DFT results

crystal & symmetry & case & functional & calculated VBM–CBM gap [eV] & lab value \\
\hline
La$_{4}$NiO$_{8}$ & Cmmm & - & DFT-PBEsol & 0.67 & - \\
zirconium monosulfide (ZrS) & P4/nmm & under biaxial strain of +3% in the (110) plane, other dimensions fixed & DFT-HSE06 & 0.00 & unstrained ZrS (NaCl type, Fm-3m): band gap = 0 eV (a metal, no gap) \\
CrInTe$_{4}$ & P2/m & in the CrAuTe$_{4}$ lattice & DFT-HSE06 & 0.00 & - \\
TaZr$_{2}$C & Cmmm & - & vdW-DF-C09 & 0.00 & - \\
Y$_{2}$Ga$_{4}$AlBN$_{8}$ & Amm2 & - & DFT (LDA) & 1.28 & - \\
SnGeC$_{10}$ & P3m1 & - & sX-LDA & 0.00 & - \\
In3AlAs4 & P1 & - & HSE06@PBE & 0.74 & - \\
C3H5N3O8 & Cmc21 & -0.5% biaxial strain in the (001) plane & revPBE0 & 6.42 & - \\
Mg$_{2}$PbZn$_{2}$Te$_{5}$ & I-4m2 & - & MN15 & 2.73 & - \\
MgHfTe2 & P63/mmc & - & DFT-HSE06 & 0.00 & - \\
trinickel boride (Ni$_{3}$B) & I-42m & in the Fe$_{3}$B lattice & DFT-HSE06 & 0.00 & unstrained Ni3B (Pnma): band gap = 0 eV (a metal, no gap) \\
Nb$_{3}$Au & Pm-3n & biaxially strained by +3% in the (111) plane & HSE12 & 0.00 & unstrained Nb3Au (Pm-3n): band gap = 0 eV (a metal, no gap) \\
As2OS2 & C2/m & - & DFT (LDA) & 1.26 & - \\
Ag$_{2}$SnS$_{2}$Te & Cmc2$_{1}$ & +0.5% [100] uniaxial strain & DFT-HSE06 & 1.21 & - \\
CsLiTeBr$_{4}$Cl$_{2}$ & C2 & - & DFT-HSE06 & 3.42 & - \\
Pu$_{4}$SeS$_{3}$ & Pm-3m & under biaxial strain of +2.4% in the (001) plane, other dimensions fixed & DFT-HSE06 & 0.00 & - \\
hexagonal GeSb4Te7 & P-3m1 & +1.5% shear strain between [0001] and [1-100] & SCAN0 & 1.08 & GeSb4Te7 (amorphous): optical gap = 0.5 eV (film, optical transmission) \\
PdAuSb$_{2}$ & P-3m1 & - & DFT-HSE06 & 0.00 & - \\
ScTaP$_{2}$ & P4/mmm & - & DFT-PBEsol & 0.00 & - \\
TiWCo$_{5}$IrAl$_{4}$ & Pmmm & - & DFT-PBEsol & 0.00 & - \\
fergusonite lutetium tantalate & C2/c & biaxially strained by -1% in the (001) plane & DFT-HSE06 & 5.61 & - \\
MnPd$_{2}$Al$_{4}$ & R-3m & AFM, alternating (10-11) planes & DFT-HSE06 & 0.00 & - \\
ferrous chloride (FeCl$_{2}$) & R-3m & - & DFT-HSE06 & 0.00 & - \\
KAs4N3O6 & P6/mmm & - & r2SCAN+rVV10 & 3.38 & - \\
SnGe$_{5}$Se$_{6}$ & P2/m & - & DFT-HSE06 & 0.00 & - \\
V$_{5}$Cu & P4/mmm & in the Nb$_{5}$Cu lattice & DFT-HSE06 & 0.00 & - \\
W3NbS2Se4Te2 & P3m1 & - & HSE06+D3(BJ) & 0.00 & - \\
SrCaPd$_{2}$O$_{6}$ & Amm2 & uniaxially strained by -2.4% along [010], zero transverse strain & DFT-HSE06 & 2.19 & - \\
Sr$_{5}$BiPO$_{2}$ & Cm & in the Ba$_{5}$BiPO$_{2}$ lattice & HSEsol & 1.10 & - \\
MgPbZn$_{2}$Te$_{4}$ & Amm2 & - & vdW-DF-cx & 0.26 & - \\
Fe$_{2}$Ni$_{3}$Pd$_{4}$ & C2/m & - & DFT-HSE06 & 0.00 & - \\
triclinic CaGe$_{2}$O$_{5}$ & - & - & SCAN & 3.28 & - \\